DFT results

Crystal, Symmetry, System, Functional, Remark, Calculated band gap [eV], lab value
WNbLiO6, R3, -, PBE0@PBE, -, 5.3, -
cubic TiPbO3, -, "input space group Pmmm, No. 47", GW (G0W0@PBEsol), -, 3.1, -
wurtzite AlAs, P63mc, +1.5% biaxial strain in the (0001) plane, GW (G0W0@PBE), -, 2.2, unstrained AlAs (F-43m): band gap = 2.16 eV
CdMgNF, P3m1, at 3 GPa, PBEsol, -, 0.0, -
NbTaLi2O6, R3, "biaxially strained by +2% in the (0001) plane, cell otherwise fixed", HSE06@PBE, -, 5.4, -
MoTaC2, P-6m2, -, AM05, -, 0.0, -
Ni6CoMn, P4/mmm, -, r2SCAN, -, 0.0, -
CdMgS2, P3m1, -, PBEsol, -, 1.9, -
Ga6O, R-3m, -, SCAN, -, 0.0, -
HfCl4, P2/c, -, PBE+D3(BJ), -, 4.0, -
Al2YSi2, P-3m1, +2.4% [1-100] uniaxial strain, PW91, -, 0.0, "unstrained Al2YSi2 (CaAl2Si2 type, P-3m1): band gap = 0 eV (a metal, no gap)"
Al3CuAg, P2/m, -, PBE, -, 0.0, -
AuGaCl4, C2/m, on the lattice of AuAlCl4, LDA, -, 0.9, -
ZnCdTe2, P3m1, "biaxially strained by +2% in the (0001) plane, cell otherwise fixed", HSE06@PBE, -, 1.4, -
Bi2S2ICl, Pmn21, -, GW (G0W0@PBE), -, 2.6, -
NbHfN2, P-6m2, "biaxial ε∥ = +1.5%, (0001) plane", revPBE, -, 0.0, -
CdMg3F8, C2/m, -, revPBE+D3(BJ), -, 5.2, -
AlGaBiInSb4, Aem2, -, HSEsol, -, 0.0, -
MgO, -, "biaxial ε∥ = +2.4%, (001) plane", HSE06@PBE, -, 6.1, "unstrained MgO (rock-salt, Fm-3m): band gap = 7.8 eV (approximate)"
γ-Si3N4, -, "biaxial ε∥ = -1.2%, (001) plane", HSE06@PBE, -, 4.7, "unstrained Si3N4 (c (cubic), Fd-3m): band gap = 4.8 eV"
ZnCd2STe2, Imm2, "biaxial ε∥ = +1%, (001) plane", PBEsol, -, 0.7, -
Ga2SeS, P63mc, "biaxial ε∥ = -0.5%, (0001) plane", r2SCAN+D3(BJ), -, 1.7, -
Ca6SnGeO2, P4/mmm, +2.4% biaxial strain in the (001) plane, HSE06, "doubtful: the step to a band edge, which was taken from another method's bands, may not hold here", 0.0, -
AlN, -, lattice fixed to that of GaN, HSE06@PBE, -, 4.8, unstrained AlN (P63mc): band gap = 6.02 eV